Computed values

MnCoNbSi2 [No. 119] by SOGGA (remark: not the ground state) → magnetization M 0.49 μB/atom
Co2PdSiO4 [No. 42] by LDA+U → magnetization M 0.75 μB/atom
HfTiAu2 [C2/m] by r2SCAN meta-GGA → N(E) within ~0.2 eV of EF 0.482 states/eV per atom, degree of spin polarisation around EF 16.71 %, largest local spin magnetic moment μ_spin 1.221 μB
LaOs2Cd2C [P4/mmm] by DFT (PBEsol) → N(E) within ~0.2 eV of EF 0.652 states/eV per atom
Pb3F4Br2 [P-3m1] by MS2 (remark: doubtful: it includes the strain energy of another functional's geometry) → ΔEf -1.76 eV atom⁻¹
stibivanite (Sb2VO5) [C2/c], spins ferromagnetic by DFT (PBEsol) → magnetization M 0.12 μB/atom
TiZnCd2 [No. 123] by r2SCAN meta-GGA (remark: doubtful: a missing or small moment may come from starting with too little spin, or none) → bulk modulus B0 93 GPa
C5H5Br5 [No. 14] by PET-OMAD-S+D3(BJ) (machine-learned potential) (remark: without LO-TO splitting) → maximum zone-center phonon frequency (no LO-TO splitting) 3041 1/cm
wurtzite cadmium oxide [No. 186], +2% [11-20] uniaxial strain by AM05 → minimum optical phonon frequency ω_min at the Γ point (imaginary modes negative) 67.08 1/cm
iodine [No. 139], at p = 2 GPa by r2SCAN+D3(BJ) → N(E) within ~0.2 eV of EF 0.455 states/eV per atom, average vF 13.28 10⁵ m/s
In2Cu2Sn3 [No. 139], in the unit cell of In2Au2Sn3 by r2SCAN meta-GGA → mean nearest-neighbour (NN) spacing 3.024 Å, average of the 12 shortest interatomic distances from the Cu site 3.044 Å
tantalum disulfide [No. 136] by RPA@r2SCAN → ΔEf -1.07 eV atom⁻¹ [experiment: TaS2 (P63/mmc): formation enthalpy = -354 kJ/mol, or -1.223 eV/atom (powder, Kubaschewski's thermochemical tables)]
15R-silicon carbide, +1.6% [1-100] uniaxial strain by r2SCAN meta-GGA → average lateral strain -0.206 %
V6GeSn [No. 200], at p = 6 GPa by DFT (PBEsol) → calculated energy band gap 0.00 eV
HfTa2Cu3Zn6 [Cmm2] by PET-OMat-S (machine-learned potential) → polycrystalline shear modulus in the Voigt-Reuss-Hill approximation 46.67 GPa, VRH-averaged elastic modulus E 123.2 GPa, Poisson's ratio νH in the Hill approximation 0.319, longitudinal wave speed cL in a polycrystal 4.124 km s⁻¹, shear sound speed (polycrystalline) 2.124 km s⁻¹, θD^el 287.0 K
InB3AsSb3 [No. 25] by r2SCAN meta-GGA → N(E) within ~0.2 eV of EF 0.217 states/eV per atom
Mg2VO3 [Immm], -1% uniaxial strain along [010] by r2SCAN meta-GGA → average electron effective mass 0.40 mₑ
Mo4MnGaSe8 [F-43m], -3% biaxial strain in the (111) plane by BEEF-vdW → N(E) within ~0.4 eV of EF 0.413 states/eV per atom, degree of spin polarisation around EF -73.75 %, largest local spin magnetic moment μ_spin 2.725 μB
V3SiO [Cmcm] by DFT (PBEsol) (remark: without LO-TO splitting) → maximum zone-center phonon frequency (no LO-TO splitting) 636 1/cm
vanadium ditelluride [No. 187] by r2SCAN+rVV10 → largest local spin magnetic moment μ_spin 1.233 μB
Rb3SbSeTe3 [No. 160] by DD-PBE0 → calculated energy band gap 1.82 eV
Mg4S2I3Br [No. 8] by r2SCAN+D3(BJ) → bulk modulus B0 27 GPa
TaW2 [No. 227] by optB88-vdW → N(E) within ~0.2 eV of EF 0.957 states/eV per atom
Ca3HfTiMnO9 [P3m1] by r2SCAN meta-GGA → ΔEf -3.22 eV atom⁻¹
CsAuS [No. 63] by r2SCANh → calculated Eg (direct) 2.925 eV
TiPt3S8 [C2/m] by rVV10 → average of the 6 shortest interatomic distances from the Ti site 2.465 Å
Sn3Ge3Se5Te [No. 99] by r2SCAN meta-GGA → volume 26.2 Å^3/atom
NaBrF2 [R-3m], -3.6% biaxial strain in the (0001) plane by rMS-RPBEl → threshold energy for strong absorption (10 per micrometer) 5.265 eV, optical reflectance for 589 nm light 5.838 %, 589 nm refractive index 1.637, absorption index k at 589 nm 0.000, 193 nm refractive index 1.260, absorption index k at 193 nm 2.433
C5FeO5 [C2/c] by r2SCAN+D3(BJ) → minimum optical phonon frequency ω_min at the Γ point (imaginary modes negative) 34.27 1/cm
RbAu2PSe4 [No. 23] by rev-vdW-DF2 → reciprocal of the direction-averaged inverse hole effective mass 0.720 mₑ
Zn3SiO2F6 [No. 164] by SevenNet-l3i5+D3(BJ) (machine-learned potential) → volume 13.0 Å^3/atom
CaYAu2Sn2 [No. 164], in the unit cell of CaYCu2Sn2 by r2SCAN meta-GGA → calculated energy band gap 0.00 eV